When SnWO5 (space group I4mm) is calculated with HSE06@PBE, the calculated band gap is 3.9 eV. We ran PBEsol+SOC on Al3V (space group I4/mmm, no. 139) (constrained to the TaAl3 lattice) and found that its calculated band gap is 0.0 eV. Measurements on unstrained AlLaO3 (perovskite, R-3c) find a band gap of 5.6 eV. We ran PBEsol on rhombohedral perovskite AlLaO3 (ε_biax = -1% in the (0001) plane) and found that its calculated band gap is 3.9 eV. When AsB4NP2 (space group Amm2, no. 38) (under 4 GPa) is calculated with PBE (remark: doubtful: so small a gap may close between the k-points), the calculated band gap is 0.1 eV. Experimentally, HfO3Sr (cubic perovskite, Pm-3m) at ambient pressure has a band gap of 6.1 eV. When cubic perovskite HfO3Sr (under 2 GPa) is calculated with GW (G0W0@PBE), the calculated band gap is 5.5 eV. Experimentally, PbTe (Fm-3m) has a band gap of 0.29 eV (cubic, 300 K). When B1 PbTe is calculated with GW (G0W0@LDA), the calculated band gap is 1.1 eV. When Gd2SiMoO8 (space group I-4) (+1.5% biaxial strain in the (001) plane, other dimensions held) is calculated with PBEsol, the calculated band gap is 2.3 eV. We ran HSE06@PBE on Be3O4Zn (space group Amm2, no. 38) (+0.75% [010] uniaxial strain) and found that its calculated band gap is 5.4 eV. When ordered CuIn0.5Al0.5O2 (space group R-3m, no. 166) is calculated with LDA+U, the calculated band gap is 1.0 eV. When Fe2O9Se3 (space group P63/m, no. 176) (uniaxial [0001] strain of +3%, laterally clamped) is calculated with r²SCAN (remark: not the ground state), the calculated band gap is 1.2 eV. When Al3AsPSb (space group Cm, no. 8) (+4.5% (001) biaxial strain, out-of-plane dimension fixed) is calculated with PBEsol, the calculated band gap is 1.0 eV. We ran mBJ on SSe3Sn6Te2 (space group Pm, no. 6) (constrained to the Pb6SSe3Te2 lattice) and found that its calculated band gap is 0.5 eV. When CrMo3O12 (space group Pm, no. 6) (-0.5% [010] uniaxial strain) is calculated with rVV10, the calculated band gap is 1.1 eV. Measurements on Cl6Cs2Ti (Fm-3m) find an optical gap of 2.54 eV (film, optical absorption onset). When vacancy-ordered double perovskite Cl6Cs2Ti (under 6 GPa) is calculated with PW91, the calculated band gap is 2.2 eV. We ran GLLB-SC on BrF2Tl3 (space group P-6m2, no. 187) and found that its calculated band gap is 3.9 eV. When ZrSn4S8Se2 (space group P3m1) (+0.5% biaxial strain in the (0001) plane) is calculated with PBE+D3(BJ), the calculated band gap is 0.6 eV. When MoSeTe (space group P-6m2) is calculated with GW (G0W0@PBE), the calculated band gap is 0.9 eV. As measured, GaSe (P-6m2) has a band gap of 2.1 eV (layered bulk, photoluminescence). We ran LDA on 2H epsilon-GaSe and found that its calculated band gap is 0.5 eV. When ordered Cd0.5Zn0.5S (space group P-6m2, no. 187) is calculated with HSE06@PBE, the calculated band gap is 2.1 eV. When RuTeTi (space group F-43m, no. 216) is calculated with GW (G0W0@PBE), the calculated band gap is 1.2 eV. We ran r2SCAN+D3(BJ) on AlGa2In3Sb6 (space group Cm, no. 8) and found that its calculated band gap is 0.4 eV. We ran PW91 on BaGaHSn (space group P3m1, no. 156) (remark: doubtful: the gap is so narrow that the bands may be crossed or inverted) and found that its calculated band gap is 0.1 eV. Experimentally, unstrained MoN (phase not stated) has a band gap of 0 eV (a metal, no gap). We ran AM05 on δ1-MoN (-2% [1-100] uniaxial strain) and found that its calculated band gap is 0.0 eV. We ran PBEsol on CdMgO3Zn (space group Cm, no. 8) (under 4 GPa) and found that its calculated band gap is 0.8 eV.